LDA gives AgAlO₂ [I4mm, #107] (pressure: 8 GPa) a V/N of 12.3 Å3/atom. As measured, AgAlO2 (P63/mmc) at ambient pressure has a volume of 11.09 Å³/atom (diffraction).

PET-OMAD-S (machine-learned potential) predicts that sigma-Ta2Al [P42/mnm] has a V/N of 16.7 Å3/atom.

GGA-PBE predicts that delta′-NbN [P63/mmc] (started as NiAs type) has a V/N of 10.9 Å3/atom. Experimentally, it has a volume of 10.55 Å³/atom (diffraction).

r²SCAN predicts that CaHgOS [P63mc] (+1.6% biaxial strain in the (0001) plane) has a V/N of 20.2 Å3/atom.

MACE-MPA-0 (machine-learned potential) predicts that ordered PtAs₁.₇₅Sb₀.₂₅ [R3, #146] has a V/N of 19.1 Å3/atom.

PET-OMat-S (machine-learned potential) gives Sr₂MnFeO₆ [P4/mmm, #123] a V/N of 11.8 Å3/atom.

PET-MAD-S 1.6 (machine-learned potential) gives CsScBr₂Cl [P4/mmm, #123] (+2.25% isotropic strain within the (110) plane) a V/N of 31.2 Å3/atom.

PET-OMAD-S (machine-learned potential) predicts that HfSiCSn [Pmm2, #25] has a V/N of 17.9 Å3/atom.

GGA-PBEsol gives LaZn2 [Imma] (at 6 GPa) a V/N of 19.0 Å3/atom. As measured, LaZn2 (Imma) at ambient pressure has a volume of 23.00 Å³/atom (diffraction).

PET-OMat-S (machine-learned potential) gives ordered Hf₀.₂₅Ti₀.₇₅O₂ [Cmmm, #65] (uniaxial [010] strain of +0.75%) a V/N of 11.3 Å3/atom.

MACE-MPA-0 (machine-learned potential) predicts that Lu₄Ti₃O₁₂ [R3̄, #148] (pressure: 16 GPa) has a V/N of 10.2 Å3/atom.

LDA gives rocksalt ScP a V/N of 17.7 Å3/atom. When ScP (Fm-3m) is measured, the volume is 18.74 Å³/atom (diffraction).

GGA-PBEsol predicts that YBa₂Cu₃O₇ [Pmmm, #47] (uniaxial [100] strain of +2%) has a V/N of 13.2 Å3/atom. In the lab, unstrained YBa2Cu3O7 (Pmmm) shows a volume of 13.24 Å³/atom (diffraction).

r²SCAN gives Fe5Co4Pt [P4/mmm] a V/N of 12.0 Å3/atom.

MACE-MPA-0 (machine-learned potential) gives PbCaRu₂O₆ [I4̄2m, #121] (uniaxial [100] strain of -2%) a V/N of 12.3 Å3/atom.

MACE-MPA-0 (machine-learned potential) gives ZnSiO3 [Imm2] (+1.2% biaxial strain in the (100) plane) a V/N of 9.3 Å3/atom. When unstrained ZnSiO3 (C2/c) is measured, the volume is 11.05 Å³/atom (diffraction).

GGA-PBEsol predicts that half-Heusler TiFeTe has a V/N of 16.3 Å3/atom.

Stillinger-Weber (force field) predicts that ordered Hg₀.₃₇₅Zn₀.₆₂₅S [Pm, #6] has a V/N of 21.7 Å3/atom.

GGA-PBE predicts that MoReS₆ [P4/m, #83] (pressure: 8 GPa) has a V/N of 19.6 Å3/atom.

GGA-PBEsol predicts that Co4B3 [C2/c] (+0.5% uniaxial strain along [100]) has a V/N of 8.0 Å3/atom.

PET-OMAD-S+D3(BJ) (machine-learned potential) predicts that Bi₂SbSe₃ [P3m1, #156] (+1% isotropic strain within the (0001) plane) has a V/N of 26.9 Å3/atom.

PET-OMat-S (machine-learned potential) gives Fe₂PtNi [Pmmm, #47] (+3% isotropic strain within the (010) plane) a V/N of 13.0 Å3/atom.

GGA-PBEsol predicts that Fe2P-type Pt₂Ge [P6̄2m, #189] has a V/N of 15.2 Å3/atom.

GGA-PBE gives Cd₃SSe₂ [Imm2, #44] a V/N of 28.5 Å3/atom.

PET-OMat-S (machine-learned potential) predicts that CrCoB₂ [Amm2, #38] has a V/N of 8.2 Å3/atom.

GGA-PBE gives rutile HfO₂ a V/N of 12.7 Å3/atom. Experiment gives HfO2 (P21/c) a volume of 11.53 Å³/atom (diffraction).

GGA-PBEsol gives paraelectric LiNbO₃ [R3̄c, #167] a V/N of 10.6 Å3/atom. In the lab, it shows a volume of 10.29 Å³/atom (diffraction).

GGA-PBE gives Li₂TaSbO₆ [R3, #146] (pressure: 12 GPa) a V/N of 9.9 Å3/atom.

PET-OMat-S (machine-learned potential) gives WP [F-43m] (at 10 GPa) a V/N of 18.8 Å3/atom. In the lab, WP (Pnma) at ambient pressure shows a volume of 14.39 Å³/atom (diffraction).

GGA-PBE gives AuCuSn₂ [C2/m, #12] (uniaxial [001] strain of -3%) a V/N of 21.3 Å3/atom.

LDA predicts that BaSrTi₂O₆ [Fm3̄m, #225] (-1.5% isotropic strain within the (001) plane) has a V/N of 11.7 Å3/atom.

r²SCAN gives TiSiC2 [R3m] (+2% biaxial strain in the (0001) plane) a V/N of 12.1 Å3/atom.